First-principles data

We ran DFT-PBE on the (110) surface of rock-salt CsCl [Fm-3m] (12.5 Å film) and found that its electron affinity χ is 1.3 eV. When the (100) facet of orthorhombic Ga₂PAs [Pmn2₁] (thickness t = 7.9 Å) is calculated with revPBE+D3(BJ), the electron affinity χ is 3.7 eV. We ran DFT-r2SCAN on the (0001) facet of A-Gd₂O₃ (thickness t = 11.5 Å) and found that its electron affinity χ is 1.8 eV. When Gd2O3 (Ia-3) is measured, the electron affinity is 2.5 eV. When the (112̄0) facet of rhombohedral InLiAsCl [R3m] (thickness t = 8.4 Å) is calculated with PBE+D4, the electron affinity χ is 3.6 eV. When the (112̄0) facet of trigonal HfZr₂S₆ (hafnium zirconium sulfide) [P3̄m1] (thickness t = 9.4 Å) is calculated with DFT-PBE, the electron affinity χ is 4.9 eV. When the (100) surface of GeSiO4 [Pmn21] (8.3 Å film) is calculated with DFT-r2SCAN, the electron affinity χ is 5.5 eV. We ran PBE+D3(BJ) on the (110) surface of zinc-blende InP [F-43m] (12.5 Å film) and found that its electron affinity χ is 4.0 eV. In the lab, the (110) surface of InP (F-43m) shows an electron affinity of 4.4 eV ((110) face, derived from the photoelectric threshold). We ran DFT-PBE on the (112̄0) facet of trigonal In₂PSb [P3m1] (thickness t = 8.7 Å) and found that its electron affinity χ is 3.8 eV. We ran HSE06@PBE on the (110) facet of theta-Al₂O₃ [C2/m] (thickness t = 8.6 Å) and found that its electron affinity χ is 2.9 eV. Measurements on Al2O3 (phase not stated) find an electron affinity of 1 eV. When a free-standing 2D crystal of monoclinic PtSn₂S₃Se₃ [Cm] (2-layer) is calculated with rVV10 (remark: doubtful), the electron affinity χ is 5.0 eV. We ran PBEsol0 on the (010) facet of monoclinic Ag₃In₂BiO₆ (silver indium bismuth oxide) [C2/m] (thickness t = 5.1 Å) and found that its electron affinity χ is 2.9 eV. We ran DFT-PBE on the (010) facet of monoclinic BaGa₂As₂ (barium gallium arsenide) [P2₁/c] (thickness t = 15.2 Å) and found that its electron affinity χ is 3.6 eV. We ran DFT-HSE06 on the (11-20) surface of GaInAsSb [P3m1] (4.3 Å film) and found that its electron affinity χ is 3.4 eV. We ran HSE06@PBE on a free-standing 2D crystal of rhombohedral GeSiO₃ [R3̄] (2-layer) and found that its electron affinity χ is 1.9 eV. When a (111)-oriented slab of Ag₂O (silver oxide) (~11 Å thick) is calculated with DFT-r2SCAN, the electron affinity χ is 4.5 eV. We ran RPBE+D3(BJ) on a free-standing 2D crystal of rhombohedral Sb₂SeTe₂ [R3m] (2-layer) (remark: doubtful) and found that its electron affinity χ is 4.0 eV. When the (001) facet of monoclinic GeSi₂ [C2/m] (slab thickness 10.1 Å, H-passivated) is calculated with optB86b-vdW, the electron affinity χ is 3.8 eV. We ran WC on a sheet of Hf2Sn2TeS3Se4 (remark: doubtful) and found that its electron affinity χ is 5.9 eV. When the (110) surface of Rb2SiF6 [Fm-3m] (9.2 Å film) is calculated with HSE06@PBE, the electron affinity χ is 1.2 eV. When a (001)-oriented slab of TeO₂ (ca. 9 Å thick, outermost tellurium exchanged for selenium) is calculated with HSE06@PBE, the electron affinity χ is 3.4 eV. We ran PBEsol+D3 on a sheet of Ga2TeSe [R3m] (1 layer) (remark: doubtful) and found that its electron affinity χ is 3.8 eV. We ran DFT-PBE on the (010) surface of HfZrO4 [P21/m] (5.4 Å film) and found that its electron affinity χ is 2.8 eV. We ran HSE06@PBE on a (100)-oriented slab of InGaO₃ (indium gallium oxide) (with a thickness of about 13 Å, orientation given in the ordered crystal's own axes) and found that its electron affinity χ is 4.5 eV. When a free-standing 2D crystal of trigonal WSSe [P3̄m1] (3-layer) is calculated with r2SCAN+rVV10 (remark: doubtful), the electron affinity χ is 4.4 eV. When the (110) facet of 3C-SiC [F4̄3m] (slab thickness 15.5 Å, H-passivated) is calculated with DFT-PBE, the electron affinity χ is 3.4 eV. When the (0001) facet of trigonal Te [P3₁21] (thickness t = 6.0 Å) is calculated with DFT-HSE06, the electron affinity χ is 4.8 eV. Experimentally, Te (P3121) has an electron affinity of 4.6 eV. We ran PBE+D3 on the (100) facet of tetragonal Mg₃H₂Cl₄ [I4/mmm] (thickness t = 10.9 Å) and found that its electron affinity χ is 3.3 eV. When the (110) facet of cubic HfPtSi (hafnium platinum silicide) [F4̄3m] (thickness t = 4.3 Å) is calculated with PW91, the electron affinity χ is 3.6 eV. When a free-standing 2D crystal of orthorhombic GaSBr [Pmmn] (1-layer-thick film) is calculated with PBE+D3(BJ), the electron affinity χ is 4.9 eV. When the (11-20) surface of Zn3GeO4 [R3m] (8.5 Å film) is calculated with DFT-PBE, the electron affinity χ is 4.5 eV. When the (111) facet of Ge-I (slab thickness 6.7 Å, H-passivated) is calculated with DFT-PBEsol, the electron affinity χ is 4.1 eV. We ran DFT-HSE06 on a free-standing 2D crystal of Sb₂Se₂Te and found that its electron affinity χ is 4.7 eV.